Computed values

- MgZn3O4 (space group R3m), -1% uniaxial strain along [1-100]: DFT (PBEsol) lattice constant c 31.55 Å, density 4.996 g/cm³, mean distance to the nearest neighbour 1.969 Å, shortest distance from Zn to its first shell of neighbours 1.971 Å, longest distance from Zn to its first shell of neighbours 1.980 Å, mean transverse strain 0.365 %
- CuMnP (space group P4/nmm, no. 129), -2.4% strain applied along the [100] axis: DFT (PBE) lattice constant c 6.199 Å, density 6.694 g/cm³, mean distance to the nearest neighbour 2.305 Å, shortest distance from Mn to its first shell of neighbours 2.245 Å, longest distance from Mn to its first shell of neighbours 2.245 Å, mean transverse strain 0.614 %
- CsGa7 (space group R-3m), -1.5% uniaxial strain along [1-100]: DFT (PBEsol) lattice constant c 28.89 Å, density 5.651 g/cm³, mean distance to the nearest neighbour 2.711 Å, shortest distance from Ga to its first shell of neighbours 2.541 Å, longest distance from Ga to its first shell of neighbours 2.843 Å, mean transverse strain 0.388 %; vs measured: unstrained CsGa7 (R-3m): a = 6.62, c = 29.045 Å (diffraction)
- HfO9Sn3Ti2 (space group P4mm, no. 99): DFT (PBE) (remark: doubtful) lattice constant c 13.98 Å
- layered perovskite MoO4Sr2 (space group I4/mmm, no. 139), under biaxial strain of +0.8% in the (100) plane: DFT (PBEsol) lattice constant c 12.91 Å, density 5.716 g/cm³, mean distance to the nearest neighbour 2.125 Å, shortest distance from O to its first shell of neighbours 1.931 Å, longest distance from O to its first shell of neighbours 2.107 Å, strain normal to the (100) plane -0.374 %; vs measured: unstrained MoO4Sr2 (K2NiF4 type, tetragonal, I4/mmm): a = 3.917, c = 12.859 Å (powder X-ray diffraction)
- delta′-NTi2, under biaxial strain of -1% in the (100) plane: DFT (PBEsol) lattice constant c 8.693 Å, density 4.980 g/cm³, mean distance to the nearest neighbour 2.024 Å, shortest distance from N to its first shell of neighbours 2.024 Å, longest distance from N to its first shell of neighbours 2.073 Å, strain normal to the (100) plane 0.568 %; vs measured: unstrained NTi2 (P42/mnm): density = 4.913 g/cm³ (X-ray density); unstrained NTi2 (tetragonal ordered, I41/amd): a = 4.226, c = 8.452 Å (annealed at 800 K)
- C2NbZr (space group R-3m, no. 166): DFT (PBE) (remark: doubtful) lattice constant c 15.92 Å
- AlFe2Mn (space group I4/mmm, no. 139), under biaxial strain of +0.75% in the (100) plane: DFT (PBEsol) lattice constant c 5.628 Å, density 7.259 g/cm³, mean distance to the nearest neighbour 2.422 Å, shortest distance from Al to its first shell of neighbours 2.424 Å, longest distance from Al to its first shell of neighbours 2.440 Å, strain normal to the (100) plane -0.384 %
- Al8Cu4Y (space group I4/mmm, no. 139), under biaxial strain of +2% in the (100) plane: DFT (PBE) lattice constant c 5.246 Å, density 4.529 g/cm³, mean distance to the nearest neighbour 2.634 Å, shortest distance from Y to its first shell of neighbours 3.019 Å, longest distance from Y to its first shell of neighbours 3.390 Å; vs measured: unstrained Al8Cu4Y (CeMn4Al8 type, I4/mmm): a = 8.72, c = 5.16 Å
- EuO4SrV (space group I4mm, no. 107), +1% strain applied along the [100] axis: DFT (PBEsol) lattice constant c 12.36 Å, density 6.615 g/cm³, mean distance to the nearest neighbour 2.067 Å, shortest distance from V to its first shell of neighbours 1.887 Å, longest distance from V to its first shell of neighbours 2.031 Å, mean transverse strain -0.249 %
- Ruddlesden-Popper Ba2O4Ru, +2% strain applied along the [100] axis: DFT (PBEsol) lattice constant c 13.34 Å, density 6.993 g/cm³, mean distance to the nearest neighbour 2.194 Å, shortest distance from Ba to its first shell of neighbours 2.670 Å, longest distance from Ba to its first shell of neighbours 2.801 Å, mean transverse strain -0.735 %; vs measured: unstrained Ba2O4Ru (I4/mmm): a = 3.99, c = 13.43 Å (powder, X-ray diffraction)
- GaPt8SbSc2 (space group R3m, no. 160): DFT (PBEsol) (remark: doubtful) lattice constant c 26.09 Å
- HfO8Ti3 (space group P-4m2, no. 115), under biaxial strain of -1% in the (100) plane: DFT (PBEsol) lattice constant c 9.695 Å, density 5.276 g/cm³, mean distance to the nearest neighbour 1.948 Å, shortest distance from Hf to its first shell of neighbours 1.982 Å, longest distance from Hf to its first shell of neighbours 2.164 Å, strain normal to the (100) plane 0.786 %
- Nb4C3 (space group R-3m), -1% uniaxial strain along [11-20]: DFT (PBEsol) (remark: doubtful: the cells may differ in a second way, such as a distortion that only some of them made, so their differences needn't come from the stated change) lattice constant c 30.47 Å, density 7.949 g/cm³, mean distance to the nearest neighbour 2.173 Å, shortest distance from Nb to its first shell of neighbours 2.141 Å, longest distance from Nb to its first shell of neighbours 2.237 Å, mean transverse strain 0.290 %; vs measured: unstrained Nb4C3 (laitakarite type, R-3m): a = 3.14, c = 30.1 Å
- N2Pb2Zn (space group I4/mmm, no. 139), under an applied pressure of 5 GPa: DFT (PBEsol) (remark: doubtful) lattice constant c 11.79 Å, shortest distance from Pb to its first shell of neighbours 2.296 Å, longest distance from Pb to its first shell of neighbours 2.296 Å
- Co3Ir2Si10 (space group R-3m), -2.4% biaxial strain in the (010) plane: DFT (PBEsol) lattice constant c 46.92 Å, density 7.037 g/cm³, mean distance to the nearest neighbour 2.271 Å, shortest distance from Ir to its first shell of neighbours 2.400 Å, longest distance from Ir to its first shell of neighbours 2.472 Å, strain normal to the (010) plane 2.630 %
- ReSSe (space group R3m): rev-vdW-DF2 (remark: doubtful) lattice constant c 19.52 Å
- AuCs6CuO2 (space group P-6m2, no. 187), under biaxial strain of -1% in the (0001) plane: DFT (PBEsol) (remark: doubtful) lattice constant c 6.970 Å, strain normal to the (0001) plane 0.093 %
- PbTiCl6 (space group R3), +1% biaxial strain in the (0001) plane: rev-vdW-DF2 (remark: doubtful) lattice constant c 16.40 Å
- S4VW (space group P-6m2, no. 187), under biaxial strain of +1.5% in the (10-10) plane: PBE+D3(BJ) lattice constant c 12.03 Å, density 5.779 g/cm³, mean distance to the nearest neighbour 2.372 Å, shortest distance from V to its first shell of neighbours 2.342 Å, longest distance from V to its first shell of neighbours 2.354 Å, strain normal to the (10-10) plane -0.409 %
- HfO6Sr2Ti (space group I4/m, no. 87), +1% strain applied along the [110] axis: DFT (PBE) lattice constant c 8.100 Å, density 6.293 g/cm³, mean distance to the nearest neighbour 2.125 Å, shortest distance from Hf to its first shell of neighbours 2.074 Å, longest distance from Hf to its first shell of neighbours 2.092 Å, mean transverse strain -0.206 %
- Al2N7Sc5 (space group R-3m, no. 166), +3% strain applied along the [11-20] axis: DFT (PBE) lattice constant c 52.90 Å, density 4.131 g/cm³, mean distance to the nearest neighbour 2.151 Å, shortest distance from Al to its first shell of neighbours 2.071 Å, longest distance from Al to its first shell of neighbours 2.181 Å, mean transverse strain -0.587 %
- corundum-type Ti2O3 (space group R-3c), +0.5% uniaxial strain along [11-20]: DFT (PBE) (remark: doubtful: the cell may not be fully relaxed) lattice constant c 13.98 Å, shortest distance from O to its first shell of neighbours 2.021 Å, longest distance from O to its first shell of neighbours 2.081 Å, mean transverse strain -0.183 %; vs measured: unstrained Ti2O3 (R-3c): a = 5.148, c = 13.636 Å (298 K)
- Mn2FeNi (space group P4mm), +4.5% uniaxial strain along [100]: DFT (PBEsol) (remark: doubtful) lattice constant c 6.854 Å, density 8.630 g/cm³, mean distance to the nearest neighbour 2.450 Å, shortest distance from Fe to its first shell of neighbours 2.448 Å, longest distance from Fe to its first shell of neighbours 2.559 Å, mean transverse strain -0.807 %
- InN, under biaxial strain of +1% in the (10-10) plane: DFT (PBEsol) lattice constant c 5.773 Å, density 6.827 g/cm³, mean distance to the nearest neighbour 2.162 Å, shortest distance from N to its first shell of neighbours 2.162 Å, longest distance from N to its first shell of neighbours 2.176 Å, strain normal to the (10-10) plane -0.902 %; vs measured: unstrained InN (P63mc): density = 6.89 g/cm³ (298 K, Archimedean displacement); unstrained InN (wurtzite, P63mc): a = 3.545, c = 5.703 Å
- Pb2GeSn (space group P3m1): DFT (PBE) (remark: doubtful) lattice constant c 15.74 Å
- TaNbN2 (space group P-6m2), +1.5% uniaxial strain along [11-20]: DFT (PBEsol) lattice constant c 11.44 Å, density 11.68 g/cm³, mean distance to the nearest neighbour 2.207 Å, shortest distance from Ta to its first shell of neighbours 2.204 Å, longest distance from Ta to its first shell of neighbours 2.228 Å, mean transverse strain -0.334 %
- Sc2InGaO6 (space group R3), -0.75% biaxial strain in the (10-10) plane: DFT (PBE) lattice constant c 14.21 Å, density 5.275 g/cm³, mean distance to the nearest neighbour 2.031 Å, shortest distance from Ga to its first shell of neighbours 1.971 Å, longest distance from Ga to its first shell of neighbours 2.128 Å, strain normal to the (10-10) plane 0.680 %
- CdLiO4P (space group I-4, no. 82), under biaxial strain of +1.6% in the (110) plane: DFT (PBE) lattice constant c 7.728 Å, density 3.636 g/cm³, mean distance to the nearest neighbour 1.720 Å, shortest distance from Cd to its first shell of neighbours 2.232 Å, longest distance from Cd to its first shell of neighbours 2.236 Å, strain normal to the (110) plane -1.629 %
- AgAsCa (space group P63/mmc, no. 194), +1% strain applied along the [11-20] axis: r2SCAN meta-GGA lattice constant c 7.783 Å, density 5.489 g/cm³, mean distance to the nearest neighbour 2.788 Å, shortest distance from As to its first shell of neighbours 2.579 Å, longest distance from As to its first shell of neighbours 2.584 Å, mean transverse strain -0.296 %
- Fe6PtNi (space group P4/mmm): DFT (PBEsol) (remark: doubtful) lattice constant c 6.275 Å
- CHfNTi (space group P4/mmm, no. 123), under biaxial strain of -0.8% in the (100) plane: r2SCAN meta-GGA lattice constant c 4.358 Å, density 9.581 g/cm³, mean distance to the nearest neighbour 2.179 Å, shortest distance from Hf to its first shell of neighbours 2.179 Å, longest distance from Hf to its first shell of neighbours 2.240 Å, strain normal to the (100) plane 0.430 %